DFT results

[r2SCAN meta-GGA] MoSi (P4/nmm): modulus of rigidity = 158 GPa, Young modulus = 387 GPa
[r2SCAN+rVV10] HgCd2Te3 (Cc): density ρ = 6.45 g/cm³, energy above the lowest-energy combination of other phases = 4 meV/atom, E_coh per atom = 2.20 eV per atom
[G0W0 from r2SCAN] Mg3HgTe4 (P-43m): quasi-particle gap from single-shot GW = 2.49 eV
[HSE06 hybrid DFT] BiAlO₃ (Pcca): calculated minimum vertical gap between the valence and conduction bands = 3.56 eV, density ρ = 7.05 g/cm³; vs expt.: BiAlO3 (perovskite, R3c): density = 8.201 g/cm³ (from unit-cell volume)
[r2SCAN meta-GGA] pyrite-type PtSb₂ (Pa-3): incompressibility = 117 GPa
[HSE06+D3] CaPb₂₃O₂₄ (Amm2): calculated electronic band gap = 1.9 eV
[r2SCAN meta-GGA] HfPd₄Au₄ (I4/mmm): modulus of rigidity = 53 GPa, Young modulus = 143 GPa
[r2SCAN0] Ca8Pt6Al(PF6)F42 (R-3), no spin: formation enthalpy = -2.9 eV per atom
[r2SCAN meta-GGA] Sc₄Sb₃ (I-43d): net spin moment = 0.4 μB/atom
[r2SCAN meta-GGA] double perovskite LiLa₂MoO₆ (remark: the magnetic order is undecided): maximum local magnetic moment = 0.48 μB, magnetization = 0.09 T, E(lowest non-FM order) − E(FM) = 2 meV per magnetic atom
[r2SCAN meta-GGA] HgZnAsBr (Pmma): formation enthalpy = -0.5 eV per atom
[an optimally tuned hybrid (PBE-based)] Sc2TeO6 (P321): optimally tuned α_SR = 26.2 %, spread of the Wannier function used for tuning = 1.37 Å²
[r2SCAN+rVV10] LiSmSe₂ (I4₁/amd): density ρ = 5.43 g/cm³, energy above the lowest-energy combination of other phases = 14 meV/atom
[r2SCAN meta-GGA] Gd11BiAl20O48 (F222): incompressibility = 184 GPa
[r2SCAN meta-GGA] La₂IrCu₃ (Pmmn): net spin moment = 0.0 μB/atom
[r2SCAN meta-GGA] hcp Y, (20-21)-oriented surface: γ_surf = 1.1 J/m2
[r2SCAN+U] K₆Co₂O₇ (P2₁/c): maximum local magnetic moment = 2.91 μB, magnetization = 0.00 T, E(lowest non-FM order) − E(FM) = -157 meV per magnetic atom
[r2SCAN meta-GGA] cubic HgTe (F-43m): modulus of rigidity = 14 GPa, Young modulus = 37 GPa; vs expt.: shear modulus = 14.6 GPa (290 K, Hill average from single-crystal stiffnesses), Young's modulus = 39.4 GPa (290 K, Hill average from single-crystal stiffnesses)
[r2SCAN meta-GGA] LaIrO3 (Pnma), interstitial F: partial atomic volume of a single added F atom = 2.9 Å³, M_tot(host cell + one F atom) − M_tot(host cell) = 0.00 μB
[r2SCAN+U] spiroffite (Mn₂Te₃O₈): density ρ = 4.99 g/cm³, energy above the lowest-energy combination of other phases = -18 meV/atom
[HSE06 hybrid DFT] WZ InP: calculated minimum vertical gap between the valence and conduction bands = 1.48 eV, calculated energy gap including spin-orbit interaction = 1.45 eV; vs expt.: InP (P63mc): band gap = 1.42 eV (nanostructure, 300 K, photoluminescence)
[RPBE] Fe₅Ga (Cmmm), (010)-oriented surface: RPBE adsorption energy of O = -0.72 eV, RPBE adsorption energy of C = 1.13 eV, RPBE adsorption energy difference E_ads(C) − E_ads(O) = 1.841 eV
[RPBE] SrCd₄Ge₂ (Cmmm) (remark: relaxed again to a volume 8% larger than its try's): RPBE adsorption energy of H = 0.26 eV
[DFT (PBEsol)] La8V7WO32 (P1): V/N = 14 Å³ per atom